At the HSE06@PBE level, a cuprite-type Ag2O(111) slab in Pn-3m, cubic (film thickness 10.7 Å) shows an ionization energy of 5.88 eV. According to vdW-DF-cx, Hg2OI in C2/c (remark: doubtful: it includes the strain energy of another functional's geometry) has a formation energy of -0.53 eV per atom. According to PBEsol, Cs2Os4O11N in C2, monoclinic (intermediate pair) has a density of states within about 0.4 eV of the Fermi level of 0.499 states/eV per atom and an interaction energy of the pair (negative for attraction) of 0.037 eV. According to PBE+D3(BJ), a CuPt-ordered GaAlAs2(11-20) slab (film thickness 18.0 Å) has an ionization energy of 5.10 eV. According to r²SCAN, a TiNbRuAl2(110) slab in I4mm, tetragonal (film thickness 4.3 Å) has a density of states within about 0.2 eV of the Fermi level of 0.529 states/eV per atom. At the LDA level, K3NaSe2 in P-4m2 shows a formation energy of -1.20 eV per atom. At the r2SCAN+rVV10 level, a sheet of 1T-CrTe2 in P-3m1 (2 layers) shows a magnetic moment of 0.86 μB per atom. At the PBE level, AgCuNiSn in F-43m, cubic shows a bulk modulus of 116 GPa. At the HSE06@PBE level, a 2D form of ZnPS3 in C2/m, monoclinic (3-layer-thick film) shows a calculated smallest direct gap of 3.505 eV. At the rSCAN level, K2ClBr in R-3m, rhombohedral shows a calculated smallest direct gap of 5.480 eV. According to EAM (force field), Fe3Ni2 in R-3m has a lowest optical phonon at the zone centre (negative if imaginary) of 208.1 cm⁻¹. At the PBE level, a Ta2WCo9(0001) slab in R-3m, rhombohedral (film thickness 18.4 Å) shows a density of states within about 0.2 eV of the Fermi level of 1.168 states/eV per atom. At the r²SCAN level, an InBNP(11-20) slab in P3m1, trigonal (film thickness 10.1 Å) shows an electron affinity of 4.14 eV. Experimentally, Ag2Se (P212121) has a formation enthalpy of -43 kJ/mol (298 K, thermochemical tables). According to PBE+D3, naumannite (Ag2Se) (remark: doubtful: it includes the strain energy of another functional's geometry) has a formation energy of -0.07 eV per atom. At the PBE level, a CuO(101) slab in P42/mmc, tetragonal (film thickness 7.7 Å) shows a surface energy of 0.58 J/m². At the TPSS level, a neutral H interstitial defect in TaW2N3 in P-6m2, hexagonal (simulation box of 24 atoms) shows a density of states within about 0.4 eV of the Fermi level of 0.459 states/eV per atom.